Computed values

crystal, symmetry, system, theory, remark, result, experimental value
HfZrVGeO8, "I-4, tetragonal", -, PBEsol, -, density 6.970 g cm⁻³; average nearest-neighbor distance ⟨dNN⟩ 1.851 Å; lattice parameter a 4.879 Å; cell parameter along the c axis 10.44 Å; average distance from the V site to its 4 nearest neighbors 1.815 Å, -
ScGa2AlO6, "Cm, monoclinic", -, r2SCAN, doubtful, hole effective mass mh* harmonically averaged over directions 5.028 m_0, -
Mg4SSeTe2, "Imm2, orthorhombic", -, GLLB-SC, -, electron effective mass 0.32 m_0, -
ZrHfSi4, "F222, orthorhombic", -, PBEsol, -, electronic density of states near the Fermi level (within about 0.2 eV) 0.319 states/eV per atom, -
InTe (indium monotelluride), "R3m, rhombohedral", -, PET-MAD-S 1.6+D3(BJ) (machine-learned potential), -, softest optical mode frequency at q = 0 (negative if unstable) 33.16 cm-1, -
MnHfO2Br2, "Cmm2, orthorhombic", -, r²SCAN+rVV10, doubtful: it includes the strain energy of another functional's geometry, E_f -2.5 eV atom⁻¹, -
NaCu7O4, "C2/m, monoclinic", -, PBEsol, -, E_f -0.5 eV atom⁻¹, -
anatase-type iridium oxide, -, -, MACE-MPA-0 (machine-learned potential), -, E_f -0.7 eV atom⁻¹, "IrO2 (P42/mnm): formation enthalpy -240.16 kJ/mol, or -0.8297 eV/atom (298 K)"
BaCaSn2O6, Fm-3m, -, PBEsol, -, V/N 14 Å³/atom, -
B3BiAsSb, "P3m1, trigonal", -, PBEsol, without LO-TO splitting, highest-frequency Γ mode without LO–TO splitting 661 cm-1, -
Rh2CuAl2, "P3m1, trigonal", -, PBEsol, -, electronic density of states near the Fermi level (within about 0.2 eV) 0.368 states/eV per atom, -
Mg6Zn2CN, "P4/mmm, tetragonal", +1.6% biaxial strain parallel to (100), r2SCAN, -, electronic density of states near the Fermi level (within about 0.2 eV) 0.320 states/eV per atom, -
Si3CGe2, P3m1, -, SCAN, doubtful, electronic density of states near the Fermi level (within about 0.2 eV) 0.082 states/eV per atom, -
PdBi, "P6_3/mmc, hexagonal", -, vdW-DF-cx, -, electronic density of states near the Fermi level (within about 0.2 eV) 0.473 states/eV per atom; average vF 8.398 10⁵ m/s, -
Sc2InGaO6, "P-6m2, hexagonal", -, SCAN, -, theoretical min. direct gap 3.100 eV, -
ScGe2TaO6, "Fm-3m, cubic", -, PBE, doubtful: it includes the strain energy of another functional's geometry, E_f -2.1 eV atom⁻¹, -
WO2 (tungsten dioxide), "Pa-3, cubic", same cell size and shape as SnO2, PET-OMAD-S (machine-learned potential), -, bulk elastic modulus 210 GPa, -
MgO2 (magnesium peroxide), "Pa-3, cubic", +1% biaxial strain parallel to (110), HSE06@PBE, -, theoretical VBM–CBM gap 6.5 eV, "MgO2 (Pa-3): optical gap 4.41 eV (nanostructure, UV-Vis absorption)"
24R-silicon carbide, -, at 1.5 GPa, non-SCC DFTB (tight binding), -, V/N 10 Å³/atom, "SiC (24-layer polytype, R3m) at ambient pressure: volume 10.37 Å³/atom (diffraction)"
AlB5N3P3, Amm2, at 6 GPa, GFN1-xTB (tight binding), -, electronic density of states near the Fermi level (within about 0.4 eV) 0.234 states/eV per atom, -
CuGe2Pb3O6, "P4mm, tetragonal", -, LDA+U, -, largest single-site spin moment (m_max) 0.137 μ_B, -
cubic tungsten(VI) oxide, -, -, LDA, -, bulk elastic modulus 259 GPa, WO3 (P21/c): bulk modulus 27 GPa
BiAsSe2Te, -, two-dimensional (2D) nanosheet, PBE, doubtful, electron affinity 4.9 eV, -
α-zinc phosphide, -, uniaxially strained by -3% along [110], HSE06@PBE, -, theoretical min. direct gap 0.897 eV, unstrained Zn3P2 (P42/nmc): band gap 1.5 eV
CdZnS2, P3m1, -, GW (G₀W₀@PBEsol), -, theoretical min. direct gap 2.371 eV, -
HfSnS2Se2, "P2/m, monoclinic", +1% biaxial strain parallel to (100), LAK, doubtful: it includes the strain energy of another functional's geometry, ΔE vs. the undeformed cell -4.105 meV per atom, -
TaNb3O8, "C2/m, monoclinic", uniaxially strained by -2% along [100], PBE, -, electronic density of states near the Fermi level (within about 0.4 eV) 0.480 states/eV per atom; ΔE vs. the undeformed cell 2.327 meV per atom; uniaxial tensile stress (negative in compression) -2.846 GPa, -
In2AlGaSe6, P1, on the lattice of In2AlGaS6, mBJ, -, theoretical min. direct gap 1.441 eV, -
clausthalite (lead selenide), -, -, rev-vdW-DF2, -, V/N 29 Å³/atom, volume 28.71 Å³/atom (diffraction)
ZrTiN2I2, "Pmm2, orthorhombic", -, PBE+D3(BJ), -, hole effective mass mh* harmonically averaged over directions 0.298 m_0, -
1T-hafnium diselenide, -, -3% biaxial strain parallel to (0001), optB88-vdW, -, ΔE vs. the undeformed cell 21.00 meV per atom; ⟨σ∥⟩ (tension positive) -4.551 GPa, -
Pb2SSe, Amm2, -, LDA, -, softest optical mode frequency at q = 0 (negative if unstable) 31.81 cm-1, -